First-principles data

We ran PET-MAD-S 1.6 (machine-learned potential) on Ta3WC2 (space group #164) (P-3m1 chemical order, 12% hetero-pairs) and found that its V/N is 13 Å³ per atom.
When PbZr3O4F6 (space group #225) (pressurized to 16 GPa) is calculated with PBEsol, the V/N is 11 Å³ per atom.
We ran r²SCAN on In5GaAs6 (space group Cm) (+3.6% biaxial strain in the (001) plane) and found that its V/N is 29 Å³ per atom.
When Ta2Nb3C5 (space group Immm) is calculated with revPBE, the V/N is 11 Å³ per atom.
When Fe2Co3Pt3 (space group #99) is calculated with PBEsol, the V/N is 13 Å³ per atom.
When TiW (space group #146) is calculated with EAM (force field), the V/N is 17 Å³ per atom.
We ran rev-vdW-DF2 on CdSnO2 (space group P4mm) and found that its V/N is 17 Å³ per atom.
When Zn4SSe3 (space group #6) is calculated with r²SCAN, the V/N is 22 Å³ per atom.
When ReMo3Se8 (space group #44) is calculated with GFN1-xTB (tight binding) (remark: doubtful: it relaxed to a cell whose proportions differ from the given one's by over 8%), the V/N is 20 Å³ per atom.
Experiment gives TiO2 (P21/c) a volume of 8.68 Å³/atom (diffraction). When baddeleyite-type TiO2 (space group #14) is calculated with PBE, the V/N is 10 Å³ per atom.
We ran rev-vdW-DF2 on WMoTe4 (space group #187) (pressurized to 4 GPa) and found that its V/N is 24 Å³ per atom.
As measured, Cu2O (Pn-3m) has a volume of 12.97 Å³/atom (diffraction). When Cu2O (space group Pn-3m) is calculated with r2SCAN+rVV10, the V/N is 13 Å³ per atom.